Computed values

crystal; symmetry; case; functional; remark; result; measured
Pd4Hf3As4 (121); No. 71; slab: large; RPBE; -; ΔE_H (RPBE) -0.015 eV; -
BiPd6Sc; No. 123; -; r2SCAN meta-GGA; -; calculated band gap 0.00 eV; -
TaTiGe; No. 129; -; r2SCAN meta-GGA; -; mean atomic volume 17.0 A^3/atom; -
ReCa4N4 (011); No. 2; -; r2SCAN meta-GGA; -; surface formation energy 0.74 J/m2; -
SrHfSb2; R-3m; -; RPA on RPBE's orbitals, for r²SCAN's lowest face; -; γ_RPA 0.58 J/m2; -
Ni6Sr3Sb4P2; No. 71; -; r2SCAN meta-GGA; -; enthalpy of formation -0.67 eV per atom; -
CoSc3C4; No. 71; -; r2SCAN meta-GGA; -; "crystal density 4.54 g/cm³; energy above the convex hull of competing phases -50 meV atom⁻¹; cohesive energy 6.44 eV per atom; total density of states (TDOS) at E_F 0.26 per eV per atom"; -
Al15GaZn16O16N16; No. 8; -; r²SCANh; -; calculated band gap 3.26 eV; -
Ni3Cu2Li5O10 (010); No. 2; -; r2SCAN meta-GGA; -; surface formation energy 1.37 J/m2; -
CdBa2Te3; No. 62; -; DD-RSH-CAM with spin-orbit coupling; -; calculated band gap 2.21 eV; -
Ag3PSe4; No. 31; temperature: 300, carriers: electrons, doping: 19; r2SCAN meta-GGA; -; "AMSET-calculated n-type mobility at 300 K along the axis with the second-highest mobility 209 cm2/V·s; POP share of the total electron scattering rate at 300 K (pure crystal) 96 %; Fröhlich scattering rate for electrons in the pristine material at 300 K 41.9 per ps; AMSET-calculated mobility at 300 K for an electron concentration of 10¹⁹ cm⁻³ 298 cm2/V·s; electrical conductivity at an electron concentration of 10¹⁹ cm⁻³ and 300 K (AMSET) 477 S/cm; n-type PF_max at 300 K (AMSET, best axis) 8.4 μW/(cm K²)"; -
Cu8As; Cmcm; (010) surface; r2SCAN meta-GGA; -; surface formation energy 0.99 J/m2; -
Pt11MnGe24; No. 10; single manganese impurity atom; DFT (PBEsol); -; "dopant solution energy 0.31 eV; dopant solution energy at the solubility limit 0.69 eV; ΔV per solute atom -3.2 Å^3; E_b (solute–vacancy) -0.34 eV"; -
Zn3N4Te; No. 31; -; r2SCAN meta-GGA; -; enthalpy of formation 0.13 eV per atom; -
Bi2ZnCa; No. 139; -; r²SCAN+rVV10; -; "crystal density 8.02 g/cm³; cohesive energy 2.71 eV per atom; total density of states (TDOS) at E_F 0.17 per eV per atom"; -
Pt2Ni9Sb; No. 164; neutral missing Pt atom, Pt-rich limit; r2SCAN meta-GGA; -; formation energy 2.38 eV; -
CuZr2Si2 (20-1); No. 12; -; r2SCAN meta-GGA; -; surface formation energy 2.03 J/m2; -
Ga15RhGe4Sb8Te4 (20-1); No. 8; -; r²SCAN+rVV10; -; surface formation energy 0.72 J/m2; -
ThGe2 (130); No. 65; -; r2SCAN meta-GGA; on (130), O next to Th, H to Ge and Th; "r²SCAN barrier height ΔE‡ for dissociating adsorbed H2O 0.27 eV; final-state energy for H2O dissociation onto adjacent sites (r2SCAN) -2.23 eV; r2SCAN transition-state energy for H2O dissociation -0.717 eV"; -
Ti3GaN2; No. 194; -; r2SCAN meta-GGA; -; "crystal density 5.68 g/cm³; energy above the convex hull of competing phases 21 meV atom⁻¹; cohesive energy 5.93 eV per atom; total density of states (TDOS) at E_F 0.57 per eV per atom"; -
Si2BAs (110); No. 122; -; r²SCAN+rVV10; -; surface formation energy 1.84 J/m2; -
GaSbO2; No. 194; without spin polarization; r2SCAN meta-GGA; -; "crystal density 6.82 g/cm³; cohesive energy 4.16 eV per atom; total density of states (TDOS) at E_F 0.131 per eV per atom"; -
Sr3AlGe2; Pnma; (101) surface; r2SCAN meta-GGA; -; WF 2.30 eV; -
Tl2Hg3Te4; C2/c; -; HSE06 hybrid DFT; -; "calculated smallest direct gap 1.31 eV; calculated E_g (with SOC) 1.13 eV"; optical gap = 0.9 eV (at an unstated temperature)